First-principles data

With optB88-vdW, we obtain for SnPbI4 (R-3m) a calculated band gap of 2.0 eV.

Experiment gives ZnO (F-43m) a band gap of 3.27 eV (zinc blende). Calculations on zinc(II) oxide (ZnO) (F-43m) with DFT (PBEsol) yield a calculated band gap of 0.6 eV.

Calculations on a sheet of Cu2Sb2Se5 (+1% biaxial strain in its plane) with vdW-DF-cx yield a calculated band gap of 0.0 eV.

With DFT (PBE), we obtain for ZnPbSSe (P4/mmm) (at 6 gigapascals) a calculated band gap of 0.0 eV.

With r2SCAN meta-GGA, we obtain for Au2NiO4 (I41/a) a calculated band gap of 0.0 eV.

With DFT (PBEsol), we obtain for ordered Ge0.25Sn0.75O (P4mm) (fixed CdSn3O4 cell) a calculated band gap of 0.7 eV.

Calculations on Li2TaNbO6 (R3) (+1.6% uniaxial strain along [11-20]) with HSE06@PBE yield a calculated band gap of 5.4 eV.

Calculations on In3Ga3P2As4 (Cm) with HSE06 hybrid DFT yield a calculated band gap of 0.8 eV.

Measurements on PbHfO3 (perovskite, Pbam) find a band gap of 3.4 eV (optical measurement). Calculations on cubic perovskite lead hafnate with HSE06 hybrid DFT yield a calculated band gap of 3.5 eV.

Calculations on RuZrN2 (R-3m) with LDA (VWN) yield a calculated band gap of 0.4 eV.

With r2SCAN meta-GGA, we obtain for C15 Pd2Ca a calculated band gap of 0.0 eV.

With r2SCAN meta-GGA, we obtain for potassium manganese trifluoride (KMnF3) (P4/mmm) (remark: doubtful) a calculated band gap of 2.3 eV.